Calculated properties

α-quartz silica (space group P3_221), +1% uniaxial strain along [0001] | WC | volume 13.1 Å3/atom [observed: unstrained SiO2 (P3221): volume 12.55 Å³/atom (diffraction)]
ordered Hf0.5Zr0.5N (space group P-6m2) | PET-MAD-S 1.6 (machine-learned potential) | volume 11.8 Å3/atom
PtCu3Sn4 (space group P2/m) | DFT (LDA) | volume 18.4 Å3/atom
TaMoGeSi3 (space group Amm2) | BLYP | volume 15.4 Å3/atom
TiMo3Co8 (space group P-4m2) | MACE-MPA-0 (machine-learned potential) | volume 12.2 Å3/atom
baddeleyite (zirconium dioxide), -1.2% uniaxial strain along [100] | DFT-PBEsol | volume 11.6 Å3/atom [observed: unstrained ZrO2 (P21/c): volume 11.74 Å³/atom (diffraction)]
AuMgPb8 (space group C222) | MACE-MPA-0 (machine-learned potential) | volume 30.7 Å3/atom
cobalt ferrite (space group Fd-3m) | DFT-PBEsol | volume 9.3 Å3/atom